Simulation summary

Within PBE, LiBaNdTe$_{3}$ in Cmcm, #63 (remark: 4f moments left out) is found to have a net magnetization of 0.00 μB per atom.
In$_{2}$Cr$_{6}$Se$_{5}$S$_{7}$ in Imm2, #44 was studied in r2SCAN, where its net magnetization equals 0.90 μB per atom.
Sc$_{2}$Pt in Fddd, #70 was studied in PBE, where its net magnetization equals 0.00 μB per atom.
Sr$_{4}$Fe$_{4}$O$_{11}$ in Cmmm, #65 was studied in r²SCAN+U, where its net magnetization equals 0.00 μB per atom.
BaPtF$_{6}$ in R$\bar{3}$, #148 was studied in PBE, where its net magnetization equals 0.00 μB per atom.
Within r2SCAN, L10 CoPt in P4/mmm, #123 is found to have a net magnetization of 1.23 μB per atom. Experimentally, it has a net moment of 1.2 μB/atom.
LiSc$_{2}$AlSn$_{2}$ in Immm, #71 was studied in r2SCAN, where its net magnetization equals 0.00 μB per atom.
Within r²SCAN+rVV10, stage-1 RbC$_{8}$ is found to have a net magnetization of 0.00 μB per atom.
Within HSE06, Cs$_{2}$RbLuF$_{6}$ in R$\bar{3}$, #148 is found to have a net magnetization of 0.00 μB per atom.
Si$_{2}$H$_{6}$Te in P2$_{1}$, #4 was studied in r²SCAN+rVV10, where its net magnetization equals 0.00 μB per atom.
Co$_{2}$Cu in R$\bar{3}$m, #166 was studied in r2SCAN (remark: the magnetic order is undecided), where its net magnetization equals 1.19 μB per atom.
SbO$_{2}$F in P2$_{1}$/c, #14 was studied in r²SCAN+rVV10, where its net magnetization equals 0.00 μB per atom.
Within PBE, La2TeO6 in Fm-3m is found to have a net magnetization of 0.00 μB per atom.
NbSiS$_{2}$Br$_{6}$ in P$\bar{1}$, #2 was studied in r²SCAN+D4, where its net magnetization equals 0.00 μB per atom.
MgWF$_{6}$ in R$\bar{3}$, #148 was studied in r²SCAN+U, where its net magnetization equals 0.25 μB per atom.
Y$_{3}$Sc$_{5}$O$_{12}$ in Pm, #6 was studied in r2SCAN, where its net magnetization equals 0.00 μB per atom.
Within r²SCAN+U, Cu$_{3}$MnO$_{4}$ in P4$_{2}$/mmc, #131 is found to have a net magnetization of 0.00 μB per atom.
Within PBE, demartinite (K$_{2}$SiF$_{6}$) in P6$_{3}$mc, #186 is found to have a net magnetization of 0.00 μB per atom.
HfRuGe in Ima2, #46 was studied in PBE, where its net magnetization equals 0.00 μB per atom.
Within r2SCAN, LaAl$_{4}$ in I4/mmm, #139 is found to have a net magnetization of 0.00 μB per atom.
Zn$_{2}$Fe$_{3}$O$_{6}$ in C2/m, #12 was studied in r²SCAN+U, where its net magnetization equals 0.55 μB per atom.
WSi$_{2}$ in Cmcm, #63 was studied in PBE, where its net magnetization equals 0.00 μB per atom.
LaYAl2O6 in R32 was studied in r2SCAN, where its net magnetization equals 0.00 μB per atom.
Within r2SCAN, Cs$_{18}$Cu$_{7}$O$_{8}$Te$_{5}$ in P1, #1 (remark: the magnetic order is undecided) is found to have a net magnetization of 0.03 μB per atom.
K$_{2}$CrCl$_{4}$ in P2$_{1}$/c, #14 was studied in r²SCAN+U+rVV10, where its net magnetization equals 0.00 μB per atom.
K$_{2}$CuCrF$_{6}$ in Fm$\bar{3}$m, #225 was studied in r2SCAN, where its net magnetization equals 0.00 μB per atom.
Within r²SCAN+rVV10, CsKPt$_{3}$Se$_{4}$ in Cmme, #67 is found to have a net magnetization of 0.00 μB per atom.
Within r2SCAN, PbNbS$_{3}$ in Pma2, #28 is found to have a net magnetization of 0.00 μB per atom.
ZrPdP in P63/mmc was studied in r2SCAN, where its net magnetization equals 0.00 μB per atom.
CuClF in P2$_{1}$, #4 was studied in r2SCAN, where its net magnetization equals 0.00 μB per atom.
Within r2SCAN, Mn$_{2}$B in P$\bar{6}$2m, #189 is found to have a net magnetization of 0.61 μB per atom.
AlBO3 in Pna21 was studied in r2SCAN, where its net magnetization equals 0.00 μB per atom.